Simulation summary

With optPBE-vdW, we obtain for BaTiO3 (Amm2) a V/N of 13 Å^3/atom. In experiments on BaTiO3 (Amm2), the volume is 12.85 Å³/atom (diffraction).

With PET-OMat-S (machine-learned potential), we obtain for Ta3Pb (Cmcm, #63) a V/N of 20 Å^3/atom.

With PBEsol, we obtain for MnFeNiGa (Imm2, #44) a V/N of 11 Å^3/atom.

Calculations on 3R-molybdenum(IV) selenide (R3m, #160) with GFN1-xTB (tight binding) (remark: doubtful: it relaxed to a cell whose proportions differ from the given one's by over 8%) yield a V/N of 20 Å^3/atom.

Calculations on Mg4ZnO5 (I4/mmm, #139) (at 6 GPa) with r2SCAN yield a V/N of 9 Å^3/atom.

With MACE-MPA-0 (machine-learned potential), we obtain for Ba4SiGe3O12 (P1, #1) a V/N of 18 Å^3/atom.

Calculations on V3Pd2 (I4/mmm, #139) with r2SCAN yield a V/N of 14 Å^3/atom.

Calculations on Nb4WMo (P-3m1, #164) with r2SCAN yield a V/N of 17 Å^3/atom.